rVV10 predicts that Ca4LaO10B3 (space group Cm) has a cell volume per atom of 13 A^3/atom. Measurements on Ca4LaO10B3 (Cm) find a volume of 13.01 Å³/atom (diffraction).
r2SCANh predicts that Tb2Ba3P4S16 (space group Pbcn) has a cell volume per atom of 25 A^3/atom. Measurements on it find a volume of 24.74 Å³/atom (293 K, diffraction).
revPBE predicts that hexagonal Sc3In (space group P63/mmc) has a cell volume per atom of 24 A^3/atom. In the lab, it shows a volume of 23.13 Å³/atom (diffraction).
revTPSS gives PtAs2 (space group Pa-3) a cell volume per atom of 18 A^3/atom. When it is measured, the volume is 17.70 Å³/atom (diffraction).
G0W0@HSE06 predicts that Sn2Na3ClF6 (space group R-3c) (at the r2SCAN geometry) has a calculated smallest valence-to-conduction band separation at the same k-point of 6.23 eV.
DD-RSH-CAM with spin-orbit coupling gives alpha-BaZn2As2 (space group Pnma) (on the r2SCAN structure) a calculated energy gap of 0.7 eV. In the lab, BaZn2As2 (tetragonal ThCr2Si2-type (beta), I4/mmm) shows a band gap of 0.23 eV (ceramic, four-probe dc conductivity).
DFT (PBEsol) gives rock-salt ThN (space group Fm-3m) an a-axis length of 5.124 angstrom. In experiments on it, a = 5.15 Å (diffraction).
rev-vdW-DF2 gives Ba5B3O9F (space group Pnma) an a-axis length of 7.593 angstrom, a lattice constant b of 14.784 angstrom and a lattice constant c of 10.302 angstrom. In experiments on it, a = 7.608, b = 14.83, c = 10.287 Å (293 K, diffraction, on the paper's own axes).
DFT (PBE) gives zircon-type YAsO4 (space group I41/amd) a calculated smallest valence-to-conduction band separation at the same k-point of 3.91 eV.
r2SCAN0 gives cubic Laves phase Ir2La a cell volume per atom of 19 A^3/atom. In the lab, Ir2La (Fd-3m) shows a volume of 18.92 Å³/atom (diffraction).
DFT (PBE) gives Ti4Sm2BaO12 (space group Pm) a high-frequency dielectric constant of 5.91.
hybrid DFT (HSE06) gives wurtzite BeO a calculated smallest valence-to-conduction band separation at the same k-point of 9.58 eV. Measurements on it find a band gap of 10.6 eV (wurtzite).
PBE0 predicts that YCd4O10B3 (space group Cm) (at the r2SCAN geometry) has a calculated smallest valence-to-conduction band separation at the same k-point of 4.63 eV.
r2SCAN+D3 predicts that monoclinic double perovskite NbYSr2O6 has a formation energy per atom of -3.4 eV atom⁻¹.
rev-vdW-DF2 predicts that chalcopyrite ZnGeP2 has an elastic modulus C33 of 121 GPa, an elastic modulus C44 of 63.6 GPa and an elastic modulus C66 of 62.8 GPa.
HSEsol predicts that tetragonal VEuO4 (space group I4_1/amd) has an a-axis length of 7.179 angstrom and a lattice constant c of 6.290 angstrom. Experiment gives it a = 7.236, c = 6.366 Å (powder XRD at ambient conditions).